DFT results

Within r2SCAN+rVV10, beta-NaBH₄ (space group P4₂/nmc, tetragonal) is found to have a lattice constant a of 4.260 Å and a unit-cell edge length c of 5.766 Å. Experimentally, it has a = 4.332, c = 5.869 Å (10 K, neutron powder diffraction).
Within vdW-DF-cx, CsMnBr3 (space group P63/mmc) is found to have a lattice constant a of 7.547 Å and a unit-cell edge length c of 6.341 Å. Experiment gives it a = 7.609 Å (CsNiCl3 type).
orthorhombic KVO₃ (space group Pbcm, orthorhombic) was studied in r2SCAN+D3, where its lattice constant a equals 5.129 Å, its b equals 10.587 Å and its unit-cell edge length c equals 5.622 Å. In the lab, it shows a = 5.176, b = 10.794, c = 5.68 Å (diffraction, on the paper's own axes).
tetragonal Mn₂Sb (space group P4/nmm, tetragonal) was studied in PBE+D3, where its lattice constant a equals 3.864 Å and its unit-cell edge length c equals 6.315 Å. In experiments on it, a = 4.08, c = 6.55 Å (C38).
Within AM05, hemimorphite (Zn₄Si₂O₇(OH)₂·H₂O) is found to have a lattice constant a of 8.462 Å, a b of 10.754 Å and a unit-cell edge length c of 5.096 Å. Experiment gives it a = 8.37, b = 10.722, c = 5.118 Å (orthorhombic hemimorphite, single crystal, single-crystal X-ray diffraction, on the paper's own axes).
Within BEEF-vdW, orthorhombic PbFeO(BO₃) (space group Pnma, orthorhombic) is found to have a lattice constant a of 6.884 Å, a b of 6.040 Å and a unit-cell edge length c of 8.790 Å. When PbFeO(BO3) (Pnma) is measured, a = 6.984, b = 5.974, c = 8.345 Å (diffraction, on the paper's own axes).
Within HSEsol, ThOTe (space group P4/nmm) is found to have a lattice constant a of 4.099 Å and a unit-cell edge length c of 7.496 Å. When ThOTe (P4/nmm) is measured, a = 4.11, c = 7.52 Å.
tetragonal zircon BiVO₄ (space group I4₁/amd, tetragonal) was studied in HSEsol, where its lattice constant a equals 7.245 Å and its unit-cell edge length c equals 6.368 Å. When it is measured, a = 7.3, c = 6.457 Å (zircon).
Within rVV10, hexagonal Fe₂(SeO₃)₃ (space group P6₃/m, hexagonal) is found to have a lattice constant a of 7.898 Å and a unit-cell edge length c of 7.450 Å. Experiment gives it a = 7.872, c = 7.326 Å (single crystal, single-crystal X-ray diffraction).
tetragonal HgF (space group I4/mmm, tetragonal) was studied in BEEF-vdW, where its lattice constant a equals 4.026 Å and its unit-cell edge length c equals 10.955 Å. Measurements on it find a = 3.673, c = 10.884 Å.
defect chalcopyrite HgIn₂Te₄ (space group I-4, tetragonal) was studied in LDA, where its lattice constant a equals 6.152 Å and its unit-cell edge length c equals 12.261 Å. When it is measured, a = 6.186, c = 12.37 Å (defect chalcopyrite, 298 K, structure assignment marked uncertain).
C15 NbCo₂ (space group Fd-3m, cubic) was studied in optB86b-vdW, where its lattice constant a equals 6.683 Å. Measurements on NbCo2 (Fd-3m) find a = 6.777 Å (MgCu2 type).